First-principles data

1. CdLu$_{2}$S$_{4}$ thiospinel, (001)-plane biaxial strain: +1.6%, cell clamped out of plane: HSE06@PBE calculated band gap 2.17 eV; vs experiment: unstrained CdLu2S4 (Fd-3m): band gap 2.5 eV (powder, 300 K, optical)
2. AuGaSSe [#8]: rSCAN calculated band gap 0.00 eV
3. MoO$_{6}$Re [#129]: r2SCAN+SOC calculated band gap 0.00 eV
4. CO$_{4}$Si [#109]: HSE06@PBE calculated band gap 7.10 eV
5. Hf$_{3}$N$_{5}$V$_{2}$ [#166], +3% biaxial strain parallel to (0001): DFT-LDA calculated band gap 0.00 eV
6. HfZrSe4, sheet: r2SCAN meta-GGA calculated band gap 0.71 eV
7. GaAl5P6 [Cm], +2% biaxial strain in the (100) plane: GGA-PBEsol calculated band gap 1.24 eV
8. ordered Rb$_{0.5}$K$_{0.5}$CaF$_3$ [Fm-3m, no. 225], +2% [001] uniaxial strain: HSE06@PBE calculated band gap 8.48 eV
9. In$_{2}$O$_{4}$Zn [#62], at a pressure of 4.5 GPa: HSE06@PBE calculated band gap 2.22 eV
10. CaFe$_{2}$O$_{4}$ [#141]: MS2 calculated band gap 1.19 eV; vs experiment: CaFe2O4 (Pnma): band gap 1.9 eV (p-type)
11. Ni3Cu3Sn2 [Pmm2], +1% biaxial strain in the (001) plane, other dimensions held: GGA-PBEsol calculated band gap 0.00 eV
12. TiMoSeS [P3m1], -0.75% uniaxial strain along [11-20]: DFT-LDA calculated band gap 0.00 eV
13. AgLaOTe [#156]: HSE06 hybrid DFT calculated band gap 0.39 eV
14. tetragonal O$_{3}$RuSr [#140], at a pressure of 5 GPa: r2SCAN+rVV10 calculated band gap 0.00 eV; vs experiment: O3RuSr (Pnma) at ambient pressure: band gap 0 eV (a metal, no gap)
15. Ge$_{3}$S$_{4}$Sn [#65]: HSE06 hybrid DFT calculated band gap 0.00 eV; vs experiment: Ge0.75Sn0.25S (Pnma): band gap 1.4 eV (nanostructure, diffuse reflectance)
16. SiGe3 [P3m1], +3% biaxial strain in the (0001) plane, other dimensions held: GGA-PBEsol calculated band gap 0.00 eV